crystal & symmetry & system & functional & mean atomic volume [Å^3/atom] & experiment \\
\hline
CsCl-type rhodium aluminide & - & at p = 1.5 GPa & PBEsol & 13.0 & - \\
C1 N2 Nb1 Ta2 & Amm2, no. 38 & - & PBE & 11.7 & - \\
hexagonal diamond Si & P63/mmc & +2% biaxial strain in the (0001) plane & SCAN & 20.7 & unstrained Si (Fd-3m): volume = 20.02 Å³/atom (298 K, diffraction) \\
MgHgS2 & P-4m2 & -1% biaxial strain in the (001) plane & PBE+D3 & 24.2 & - \\